formula  space group  case  method  remark  result  experiment
IrLiNb  P-62m, hexagonal  same cell size and shape as NbIrZn  vdW-DF-C09  doubtful  N(E) within ~0.2 eV of E_F 0.823 states/eV per atom  -
CoO₈Rh₃  R-3m, rhombohedral  -  rVV10  doubtful: the cell and its end members may not have kept one structure  excess enthalpy over a mechanical mixture of R-3m CoO₂ and R-3m RhO₂ 13.21 meV atom⁻¹  -
HfV5Sn2  P-4m2  -  MS-B86bl  -  N(E) within ~0.2 eV of E_F 1.190 states/eV per atom  -
delafossite CuLaO₂  -  +2% [11-20] uniaxial strain  SCAN0  -  computed E_gap 4.74 eV  -
GeO₄Ti  Pmc2₁, orthorhombic  -  G0W0+BSE  -  binding energy E_bind of the lowest momentum-direct exciton 0.898 eV; excitation energy of the lowest-lying bright excitonic state 4.729 eV; refractive index n at 589 nm with electron-hole interaction 1.994  -
NaMgLaAg  F-43m  -  OFR2  -  enthalpy of formation 0.02 eV/atom  -
MoPt₂  Immm, orthorhombic  -  vdW-DF-cx  -  V/N 15.0 Å3/atom  volume = 14.77 Å³/atom (diffraction)
SrMg2Ag4  I4/mmm  -  PET-OMAD-S (machine-learned potential)  -  lowest q = 0 optical phonon frequency ν_opt (minus sign if imaginary) 69.85 cm^-1  -
Be3Zn2SeTe4  R3m  -1.5% uniaxial strain along [11-20]  GGA-PBEsol  without LO-TO splitting  highest-frequency Γ mode without LO–TO splitting 523 cm^-1  -
GeSn  F-43m, cubic  -2.25% equibiaxial strain in (110)  PET-MAD-S 1.6 (machine-learned potential)  -  strain energy E_s 8.463 meV atom⁻¹; direction-averaged in-plane stress σ_ip (positive for tension) -2.172 GPa  -
CdO₂Zn  P-4m2, tetragonal  -  GGA-PBEsol  -  volumetric mass density 6.268 g/cm^3; ⟨d_NN⟩ 2.036 angstrom; a-axis lattice constant 3.366 angstrom; cell parameter along the c axis 4.905 angstrom; mean distance between the cadmium site and the 4 closest atoms 2.189 angstrom  -
Se₂TlY  P6₃/mmc, hexagonal  +2% (0001) biaxial strain, out-of-plane dimension fixed  r²SCAN  without LO-TO splitting  highest-frequency Γ mode without LO–TO splitting 219 cm^-1  -
CdSnO3  R3c  -  r²SCAN  -  V/N 12.4 Å3/atom  -
AgInSb  Fmmm, orthorhombic  -  r²SCAN  doubtful: it relaxed to a cell whose proportions differ from the given one's by over 8%  V/N 24.1 Å3/atom  -
Ag₂CdO₄Si  I-42m, tetragonal  -  SevenNet-0 (machine-learned potential)  -  G_H 12.74 GPa; Hill Young's modulus E_H 36.57 GPa; C11 114.8 GPa; C12 88.97 GPa; C13 78.73 GPa; C33 126.0 GPa  -
Y5LiS8  I-4  -  r²SCAN  -  volumetric mass density 4.094 g/cm^3; ⟨d_NN⟩ 2.720 angstrom; a-axis lattice constant 8.293 angstrom; cell parameter along the c axis 8.351 angstrom; average distance between Y and its 8 nearest neighbours 2.878 angstrom  -